DFT results

Formula  Symmetry  System  measured  Theory  Remark  Result
AlFeO3  R32, No. 155  -  AlFeO3 (Pna21): volume = 9.82 Å³/atom (30 K, diffraction)  PET-OMat-S (machine-learned potential)  -  average volume per atom 9.6 Å3/atom
AgAu4In2Sn  Pmm2, No. 25  -  -  DFT-r2SCAN  doubtful: the k-mesh, or the interpolation on it, may be too coarse  N(E) within ~0.2 eV of EF 0.321 states/eV per atom
α-hafnium metal  -  -  -  DFT (LDA)  -  N(E) within ~0.2 eV of EF 0.850 states/eV per atom
MoPtTe4  P-6m2, No. 187  -1% biaxial strain in the (0001) plane  -  rev-vdW-DF2  -  a 3.612 Å; lattice constant c 13.43 Å; volumetric mass density 8.772 g/cm3; average nearest-neighbour interatomic distance 2.733 Å; min. Pt–1NN distance 2.719 Å; distance from Pt to its farthest first-shell neighbor 2.719 Å
simple cubic arsenic  -  -  As (R-3m): volume = 21.33 Å³/atom (78 K, diffraction)  SCAN  -  average volume per atom 19.6 Å3/atom
NbS2Te2W  P3m1, No. 156  +1% uniaxial strain along [1-100], other dimensions held  -  DFT-PBE  -  computed band gap 0.00 eV
ordered Hf0.25Zr0.5Ti0.25N  Pmm2, No. 25  +1.5% biaxial strain in the (001) plane  -  DFT-r2SCAN  -  N(E) within ~0.2 eV of EF 0.361 states/eV per atom; elastic strain energy 7.808 meV atom⁻¹; half-trace of the in-plane stress tensor (compression negative) 7.572 GPa
BrHg4PTe2  Pmm2, No. 25  -  -  DFT-PBEsol  -  average volume per atom 32.1 Å3/atom
In3GaN3As  Pm  -1.2% uniaxial strain along [100]  -  DFT-r2SCAN  -  a 6.027 Å; lattice constant b 3.589 Å; lattice constant c 6.323 Å; volumetric mass density 6.448 g/cm3; average nearest-neighbour interatomic distance 2.146 Å; min. As–1NN distance 2.374 Å
GeMoO5  Pmn2_1, No. 31  -  -  PET-OMat-S (machine-learned potential)  -  compression modulus 155 GPa
Mg2O3Zn  I4/mmm, No. 139  +1.6% uniaxial strain along [100]  -  SevenNet-0 (machine-learned potential)  without LO-TO splitting  highest optical phonon frequency at Γ 554 cm-1
Sr2RuO2S2  I4/mmm  +1.5% biaxial strain in the (110) plane, other dimensions held  -  DFT-PBEsol  -  average nearest-neighbour interatomic distance 2.354 Å; min. Ru–1NN distance 2.030 Å; distance from Ru to its farthest first-shell neighbor 2.030 Å
SnGe2N4  Pm  -0.75% uniaxial strain along [100]  -  DFT-PBE  -  distance from Sn to its farthest first-shell neighbor 2.055 Å; ⟨ε⊥⟩ 0.195 %
ordered Ta0.5Nb0.5P  Imm2, No. 44  Imm2 order with 17% unlike pairs  -  DFT-PBEsol  -  average volume per atom 15.5 Å3/atom
wurtzite GaN  P63mc  -1% biaxial strain in the (0001) plane  unstrained GaN (hexagonal, P63mc): static permittivity = 9 (298 K)  DFT-r2SCAN  -  static dielectric constant 9.7
ordered GeZr0.5Ti0.5O4  P2, No. 3  +0.75% biaxial strain in the (001) plane  -  DFT-PBE  -  elastic strain energy 0.882 meV atom⁻¹; half-trace of the in-plane stress tensor (compression negative) 1.651 GPa
LiI  Fm-3m  -  longitudinal speed of sound = 2.844 km/s (NaCl structure, polycrystal, derived from elastic constants and density, VRH average), transverse speed of sound = 1.609 km/s (NaCl structure, polycrystal, derived from elastic constants and density, VRH average), Debye temperature = 176 K (from elastic constants)  PET-MAD-S 1.6 (machine-learned potential)  -  longitudinal wave velocity of the polycrystalline aggregate 3.152 km s⁻¹; transverse wave speed cT in a polycrystalline solid 1.907 km s⁻¹; ΘD (elastic) 209.6 K
MoO6Re  Cmmm, No. 65  -  -  DFT-r2SCAN  doubtful  N(E) within ~0.4 eV of EF 0.215 states/eV per atom
IrRu2Ti  P4/mmm, No. 123  -  -  DFT-PBE  doubtful: it includes the strain energy of another functional's geometry  formation energy -0.12 eV atom⁻¹
MnAl (manganese aluminum)  Pm-3m, No. 221  -  MnAl (τ, P4/mmm): ordered moment = 1.94 μB (for Mn)  WC  -  maximum site-projected spin moment 1.819 μB
Ba2LaAu3O7  Pmmm  -  -  DFT-PBEsol  -  formation energy -1.59 eV atom⁻¹
MnPb2Pr  P-62m, No. 189  -  -  DFT-PBE  -  formation energy 0.02 eV atom⁻¹
FeNiB2  Pmn21  +4.5% shear strain between [001] and [010]  -  PET-MAD-S 1.6 (machine-learned potential)  -  elastic strain energy 5.453 meV atom⁻¹; shear stress τ 5.030 GPa
B1 indium(III) nitride  -  -  -  DFT-PBE  -  Hill shear modulus 95.15 GPa; Young's modulus (Voigt–Reuss–Hill average) 238.6 GPa; elastic stiffness constant C11 252.1 GPa; elastic stiffness constant C12 115.9 GPa; elastic stiffness constant C44 119.1 GPa